Simulation summary

According to PBEsol, rhombohedral KS3Br in R3m has an atomic volume of 30.1 A^3/atom.
At the r2SCAN+rVV10 level, graphite (C) in P63/mmc shows an atomic volume of 8.7 A^3/atom. In the lab, it shows a volume of 8.82 Å³/atom (diffraction).